{"compound": "cubic VCo2Al", "space_group": "Fm-3m, No. 225", "method": "LDA", "density of states within about 0.2 eV of the Fermi level [states/eV per atom]": 0.568, "mean Fermi velocity [10⁵ m/s]": 2.314, "spin polarisation near the Fermi level [%]": 71.04, "largest spin moment on one atom [μB]": 0.855, "experiment": "ordered moment = 0.92 μB (for Co)"}
{"compound": "rhombohedral BiFe2AlO6", "space_group": "R3, No. 146", "system": "+3.6% shear deformation between [1-100] and [0001]", "method": "LDA", "largest spin moment on one atom [μB]": 3.880}
{"compound": "tetragonal lithium gallium oxide (LiGaO2)", "space_group": "P4_12_12, No. 92", "method": "PBEsol", "formation energy [eV per atom]": -2.06}
{"compound": "alpha-cristobalite germanium oxide", "space_group": "P4_12_12, No. 92", "system": "(001)-plane biaxial strain: -1.2%", "method": "LDA", "remark": "without LO-TO splitting", "highest zone-center phonon [cm⁻¹]": 916, "experiment": "unstrained GeO2 (rutile-type, P42/mnm): highest zone-centre phonon = 873 cm⁻¹ (300 K, micro-Raman spectroscopy)"}
{"compound": "tetragonal K2TaSbO6", "space_group": "P4/mmm, No. 123", "method": "revTPSS", "computed band gap [eV]": 0.96}
{"compound": "tetragonal ordered SnS0.6Te0.4", "space_group": "I4/mmm, No. 139", "method": "SevenNet-0 (machine-learned potential)", "remark": "without LO-TO splitting", "highest zone-center phonon [cm⁻¹]": 215}
{"compound": "ZrTiSn2Te8", "system": "2D sheet", "method": "LDA", "density of states within about 0.2 eV of the Fermi level [states/eV per atom]": 0.485}
{"compound": "Ca2TiNbSe6", "space_group": "P-3m1", "method": "PBEsol", "formation energy [eV per atom]": -1.16}
{"compound": "indium monosulfide (InS)", "system": "2D sheet", "method": "r2SCAN", "electron affinity [eV]": 3.61}
{"compound": "tetragonal MgNbC2", "space_group": "P4/mmm, No. 123", "method": "r2SCAN", "remark": "without LO-TO splitting", "highest zone-center phonon [cm⁻¹]": 596}
{"compound": "trigonal Mg2HgS3", "space_group": "P3m1, No. 156", "method": "MACE-MPA-0 (machine-learned potential)", "lowest optical phonon at the zone centre (negative if imaginary) [cm⁻¹]": 22.94}
{"compound": "tetragonal potassium hexachlorostannate(IV)", "method": "PBEsol", "energy relative to the Fm-3m structure [meV/atom]": -5.31}
{"compound": "tetragonal TiMoRu2", "space_group": "P4/mmm, No. 123", "system": "cell parameters taken from TiNbRu2", "method": "PET-MAD-S 1.6 (machine-learned potential)", "remark": "without LO-TO splitting", "highest zone-center phonon [cm⁻¹]": 245}
{"compound": "rhombohedral Bi3SbSe3Te3", "space_group": "R3m, No. 160", "method": "PBE+D3(BJ)", "formation energy [eV per atom]": -0.29}
{"compound": "hexagonal VMnFe4", "space_group": "P-6m2, No. 187", "method": "MACE-MPA-0 (machine-learned potential)", "volume [Å³ per atom]": 12.0}
{"compound": "IrRh2Co9", "space_group": "P-62m", "system": "+1.5% biaxial strain in the (0001) plane", "method": "LDA", "spin polarisation near the Fermi level [%]": -20.35, "largest spin moment on one atom [μB]": 1.705}
{"compound": "monoclinic AgHgAsS3", "space_group": "Cc, No. 9", "method": "PBE0@PBE", "computed band gap [eV]": 2.75, "experiment": "optical gap = 1.9 eV (at an unstated temperature)"}
{"compound": "tetragonal SnV2CGe2", "space_group": "I-4m2, No. 119", "system": "cell parameters taken from SnSi2CGe2", "method": "AM05", "density of states within about 0.2 eV of the Fermi level [states/eV per atom]": 0.848}
{"compound": "V3Se4S2", "system": "2D sheet", "method": "PBEsol", "density of states within about 0.2 eV of the Fermi level [states/eV per atom]": 0.612, "spin polarisation near the Fermi level [%]": -6.60, "largest spin moment on one atom [μB]": 0.385}
{"compound": "14H-SiC", "space_group": "P3m1", "system": "-0.8% uniaxial strain along [11-20]", "method": "PBEsol", "volume [Å³ per atom]": 10.3, "experiment": "unstrained SiC (P3m1): volume = 10.35 Å³/atom (diffraction)"}
{"compound": "bcc iron", "method": "PBEsol", "magnetic moment [μB per atom]": 2.18, "experiment": "saturation moment per atom = 2.217 μB"}
{"compound": "Pb2ZrSnO6", "space_group": "P4/mmm", "method": "PBEsol", "remark": "doubtful", "hole mass (harmonic mean over directions) [m_e]": 0.476}
{"compound": "monoclinic ordered Ga0.5In1.5O3", "space_group": "Cm, No. 8", "system": "+2.4% biaxial strain parallel to (001), zero out-of-plane strain", "method": "PET-OMAD-S (machine-learned potential)", "energy relative to the unstrained cell [meV/atom]": 13.64, "mean in-plane stress, positive in tension [GPa]": 6.823}
{"compound": "PNbS4", "space_group": "I-4", "system": "-2% biaxial strain in the (001) plane", "method": "SevenNet-l3i5 (machine-learned potential)", "volume [Å³ per atom]": 27.1}
{"compound": "NbSnS4", "space_group": "P3m1", "system": "on the lattice of TiSnS4", "method": "WC", "density of states within about 0.2 eV of the Fermi level [states/eV per atom]": 0.397}
{"compound": "tetragonal Ba2SnTiO6", "space_group": "P4/mmm, No. 123", "method": "PBE", "volume [Å³ per atom]": 13.8}
{"compound": "trigonal Ga3P2As", "space_group": "P3m1, No. 156", "method": "PBEsol", "remark": "doubtful", "electron effective mass [electron masses]": 0.09}
{"compound": "hexagonal TaTiN2", "space_group": "P-6m2, No. 187", "method": "MACE-MPA-0 (machine-learned potential)", "shear modulus (Hill average) [GPa]": 126.5, "Young's modulus (Hill average) [GPa]": 333.9, "elastic constant C11 [GPa]": 606.5, "elastic constant C12 [GPa]": 208.4, "elastic constant C13 [GPa]": 121.3, "elastic constant C33 [GPa]": 667.4}
{"compound": "orthorhombic SrPt3O6", "space_group": "Cmmm, No. 65", "method": "MACE-MPA-0 (machine-learned potential)", "lowest optical phonon at the zone centre (negative if imaginary) [cm⁻¹]": 92.69}
{"compound": "cubic ferrous oxide (FeO)", "space_group": "Fm-3m, No. 225", "method": "LDA", "magnetic moment [μB per atom]": 2.00}
{"compound": "cubic LaCd3", "space_group": "Fm-3m, No. 225", "system": "pressurized to 3 GPa", "method": "r2SCAN", "density of states within about 0.2 eV of the Fermi level [states/eV per atom]": 0.370, "mean Fermi velocity [10⁵ m/s]": 7.934}
{"compound": "rhombohedral Zn2PBr", "space_group": "R3m, No. 160", "system": "(0001)-plane biaxial strain: +2%", "method": "rev-vdW-DF2", "energy relative to the unstrained cell [meV/atom]": 6.935, "mean in-plane stress, positive in tension [GPa]": 2.212}